DFT results

Compound	Symmetry	Case	experimental value	Functional	Volume [Å3/atom]
VWS2Se2	P-6m2, #187	uniaxial [1-100] strain of +1%	-	PBE+D3(BJ)	18
Ni$_4$GeSi$_3$	Pm	-	-	PET-OMat-S (machine-learned potential)	12
VNbCN	R3m	-2.4% equibiaxial strain in (0001)	-	r2SCAN	10
Ga$_4$N$_3$Sb	P3m1	under 2 GPa pressure	-	GFN1-xTB (tight binding)	15
Y$_6$ScGaN$_8$	C2/m	+1% [001] uniaxial strain	-	PBE	14
delafossite AgTaN$_2$	-	+1% equibiaxial strain in (11$\bar{2}$0)	-	r2SCAN	14
MgPbO$_3$	R3c	under 5 GPa pressure	-	PET-OMAD-S+D3(BJ) (machine-learned potential)	11
Sc$_2$Ge$_2$S$_5$	P$\bar{3}$m1	-	-	rev-vdW-DF2	21
fct CoPt	-	alternating spin-up and spin-down (100) planes	CoPt (P4/mmm): volume 13.34 Å³/atom (diffraction)	PBEsol	13
lithium formate monohydrate (LiCH$_3$O$_3$)	-	-	-	PBE+D3(BJ)	10
Mg$_2$CdHg$_3$O$_6$	R3	-	-	r2SCAN+rVV10	15
stishovite (silica)	P4$_2$/mnm	-	volume 7.75 Å³/atom (diffraction)	LDA	8
Zr$_3$TiN$_2$	Pm	-	-	PET-MAD-S 1.6 (machine-learned potential)	15
Sc$_4$HfZrSi$_2$O$_{14}$	Cm	-	-	LDA	13
SnO2	I4/m	+0.8% uniaxial strain along [001]	unstrained SnO2 (P42/mnm): volume 11.92 Å³/atom (diffraction)	PET-OMat-S (machine-learned potential)	16
pyrochlore calcium pyrotantalate	-	+0.75% equibiaxial strain in (111)	unstrained Ca2Ta2O7 (Fd-3m): volume 12.67 Å³/atom (diffraction)	PBEsol	13
La$_2$ScAlO$_6$	P4/mmm	under 5 GPa pressure	-	PBEsol	12
CuAl$_3$	Pm$\bar{3}$m	-	-	EAM (force field)	16
TaNb$_2$N$_3$	Cm	-1.6% equibiaxial strain in (001)	-	r2SCAN	11
HfMoTiN$_3$	Imm2	+3% equibiaxial strain in (001)	-	PET-MAD-S 1.6 (machine-learned potential)	11
Cd$_2$SeTe	P3m1	under 8 GPa pressure	-	PBE+D3(BJ)	27
WMo	Cmmm	-	-	PET-MAD-S 1.6 (machine-learned potential)	16
BaZrTe$_6$	Amm2	+0.75% equibiaxial strain in (001)	-	PBE+D3(BJ)	31
Ta2NbWO8	Imm2	-1.6% biaxial strain in the (001) plane	-	PBEsol	11